Crystal & Space group & System & Functional & Remark & Result & experiment \\
\hline
inverse perovskite Ca3TlN & - & - & r2SCAN+rVV10 & - & incompressibility 55 GPa & - \\
intermetallic Cs4Au3 & I-43d & (211) surface & r2SCAN & on the second side of (211), next to Au and Cs & r2SCAN activation energy for H2 dissociation from the gas phase 0.733 eV; r2SCAN saddle-point energy for H2 dissociation 0.73 eV & - \\
KBa8Ag7Te8F8 & I-4m2 & (114) surface & r2SCAN+rVV10 & - & surface formation energy 0.6 J m⁻² & - \\
niobium nitride (Nb3N2) & R-3c & - & r2SCAN+rVV10 & - & total magnetic moment per atom 0.0 μB/atom & - \\
Lu(SH)S & Cmc21 & - & vdW-DF3-opt2 & - & formation energy per atom -1.3 eV per atom & - \\
Li32Ta31MoO64 & Cm & - & r2SCAN & - & formation energy per atom -2.6 eV per atom & - \\
aluminum tin telluride (Al2SnTe) & I-42d & (102) surface & r2SCAN+rVV10 & - & surface formation energy 0.7 J m⁻² & - \\
rubidium yttrium telluride (RbYTe2) & R-3m & - & HSE06 & - & calculated bandgap energy 2.0 eV & - \\
Sr2HoSbO6 & Fm-3m & - & r2SCAN & 4f moments left out & total magnetic moment per atom 0.0 μB/atom & - \\
InAl3P4 & P-43m & - & the study of doping limits (r2SCAN, against HSE06's band edges) & - & CBM energy minus n-type Fermi-level pinning energy -0.44 eV; p-type dopability limit above the valence band edge -0.01 eV & - \\
intermetallic Sc3MgAu4 & R-3m & - & r2SCAN & - & total magnetic moment per atom 0.0 μB/atom & - \\
intermetallic CsHg2Pb4 & Cmmm & - & r2SCAN+rVV10 & - & formation energy per atom -0.1 eV per atom & - \\
AgAuTeS3 & P21/m & neutral S vacancy, S-rich & r2SCAN & - & E_form 1.1 eV & - \\
titanium niobium carbide (Ti5NbC4) & C2/m & compare: mixture & PBEsol & - & PBEsol band gap 0.00 eV & - \\
LiSrPrTeO6 & Cm & - & r2SCAN & - & formation energy per atom -2.5 eV per atom & - \\
BiGaSe3 & Ama2 & - & r2SCAN+rVV10 & - & atomic volume 29 Å³/atom & - \\
SrAlSiN3 & Pmn21 & - & r2SCAN+rVV10 & - & incompressibility 174 GPa & - \\
intermetallic Fe3CoGa & R-3m & - & r2SCAN & - & calculated bandgap energy 0.0 eV & - \\
VSeS & R3m & - & r2SCAN+rVV10 & - & formation energy per atom -1.0 eV per atom & - \\
gallium bismuth telluride (Ga2BiTe) & P4/mmm & - & PBEsol & - & atomic volume 25 Å³/atom & - \\
Ca2Ga2O2Se3 & P-3m1 & - & PBE0 & - & total magnetic moment per atom 0.0 μB/atom & - \\
Cu2SiS3 & Cmc21 & - & r2SCAN & - & formation energy per atom -0.6 eV per atom & - \\
Sc3AsTe3 & I4132 & (100) surface & r2SCAN+rVV10 & - & VBM depth below vacuum 4.9 eV & - \\
Sb2Te3 & Pnma & - & HSE06+D3 & - & atomic volume 31 Å³/atom & Sb2Te3 (R-3m): volume 31.24 Å³/atom (diffraction) \\